optB88-vdW predicts that ordered Sc0.5Al0.5N (R-3m) (-0.8% uniaxial strain parallel to [11-20]) has a volume of 9.9 Å³/atom. EAM (force field) predicts that face-centered cubic Au (-1.5% uniaxial strain parallel to [001]) has an energy relative to the unstrained cell of 0.447 meV/atom and a uniaxial stress, positive in tension of -0.493 GPa. r2SCAN gives TiGe (P21/m) a volume of 16.0 Å³/atom. PBEsol gives HfTlKF6 (P312) a formation energy of -3.13 eV/atom. HSE06 predicts that HgTe (F-43m) (-3% biaxial strain parallel to (001)) has a calculated band gap of 0.00 eV. When unstrained HgTe (F-43m) is measured, the band gap is 0.0 eV (300 K). PBEsol predicts that LaCuO2 (P63/mmc) (+0.5% biaxial strain in the (0001) plane) has a volume of 17.8 Å³/atom. Experiment gives unstrained LaCuO2 (R-3m) a volume of 18.10 Å³/atom (diffraction). r2SCAN gives In2SrSe4 (I422) a calculated band gap of 2.24 eV. OFR2 predicts that NbTa2N3 (Ima2) (remark: doubtful: it includes the strain energy of another functional's geometry) has a formation energy of -1.40 eV/atom. HSE06 predicts that ZnLi2SiSe4 (I-4) has a volume of 22.8 Å³/atom. PBEsol predicts that AlY2CaO (P4/mmm) has a lowest optical phonon at the zone centre (negative if imaginary) of 131.1 cm⁻¹, a resistivity from phonons at 300 K (in the basal plane) of 21.98 μΩ cm, a resistivity from phonons at 300 K (along c) of 31.56 μΩ cm, an electron-phonon coupling constant λ of 0.193 and an electrons' mean free path at 300 K of 10.14 nm. HSE06 gives SnSb (R3m) (fixed BiSb cell) (remark: without LO-TO splitting) a highest zone-center phonon of 118 cm-1. PET-OMAD-S (machine-learned potential) predicts that PbBr2 (Fm-3m) has a lowest optical phonon at the zone centre (negative if imaginary) of 50.22 cm⁻¹. LDA gives 2H-SnS2 a calculated band gap of 1.06 eV. In the lab, it shows a band gap of 2.25 eV (2H polytype, hexagonal layered, single crystal, 300 K, FTIR optical absorption). MACE-MPA-0 (machine-learned potential) gives Ni2Ge2STe3 (R3m) (on the lattice of Pb2Ge2STe3) (remark: without LO-TO splitting) a highest zone-center phonon of 186 cm-1. HISS predicts that ordered Zr0.5Ti0.5Zn5 (C2/m) has a calculated band gap of 0.00 eV. TASK predicts that Sc2S2Se (Immm) has an electron effective mass of 0.58 m_e.